Simulation summary

[DFT (PBEsol)] LaIrGe3 (I4mm), +2% biaxial strain in the (001) plane, other dimensions held: density of states within about 0.2 eV of the Fermi energy = 0.325 states/eV per atom, energy relative to the unstrained structure = 12.03 meV atom⁻¹, avg. in-plane stress (+ = tension) = 4.815 GPa
[PET-MAD-S 1.6 (machine-learned potential)] TaZr2N3 (I4/mmm), +3% uniaxial strain along [100]: energy relative to the unstrained structure = 7.822 meV atom⁻¹, uniaxial normal stress (compression negative) = 7.104 GPa
[DFT (PBEsol)] B₄N₃P (P3m1, no. 156): lattice parameter a = 2.689 Å, c = 9.118 Å, mass per unit volume = 3.380 g/cm^3, mean nearest-neighbour (NN) spacing = 1.607 Å
[DFT (PBEsol)] CeLi2P2 (P4/nmm): ΔH_f = -0.86 eV atom⁻¹
[r2SCAN+D3(BJ)] AlInPSb (P3m1, no. 156): average electron effective mass = 0.11 m_e
[DFT (PBE)] V₂NiS₄ (C2/m, no. 12): ΔH_f = -0.81 eV atom⁻¹
[DFT (PBE)] fluorite CaF₂, -2.4% isotropic strain within the (001) plane: mean clamped-ion dielectric constant = 2.322 [measured: unstrained CaF2 (Fm-3m): electronic permittivity 2.06]
[PW91] Ga₈CoLu₂ (P4/mmm, no. 123): ΔH_f = -0.45 eV atom⁻¹
[DFT-LDA] TaCoW2 (F-43m) (remark: not the ground state; doubtful: it includes the strain energy of another functional's geometry): ΔH_f = 0.08 eV atom⁻¹
[DFT (PBE)] GaBP₂ (P3m1, no. 156): ΔH_f = -0.14 eV atom⁻¹
[DFT (PBEsol)] hcp Fe, +0.5% isotropic strain within the (0001) plane: ε_zz (z normal to the (0001) plane) = -0.260 %
[PET-OMat-S (machine-learned potential)] hexagonal close-packed Pd (remark: without LO-TO splitting): highest Γ-point phonon frequency = 205 cm^-1
[DFT (PBEsol)] InPO₄ (Pnma, no. 62), under uniaxial strain of +2.4% in the [010] direction: theoretical band gap E_g = 2.82 eV [measured: unstrained InPO4 (orthorhombic, Cmcm): band gap 4.5 eV]
[DFT (PBEsol)] AlBAs₂ (P4̄m2, no. 115): frequency of the lowest Γ-point optical mode (negative values denote imaginary frequencies) = 116.2 cm^-1
[HSE06@PBE] AlGa3O6 (R3), -2% biaxial strain in the (0001) plane: theoretical direct band gap = 5.123 eV [measured: Al0.5Ga1.5O3 (alloy, monoclinic beta, C2/m): band gap 5.15 eV (film, XPS energy loss onset)]
[optB88-vdW] AlB5P6 (Amm2) (remark: doubtful: it includes the strain energy of another functional's geometry): ΔH_f = 0.05 eV atom⁻¹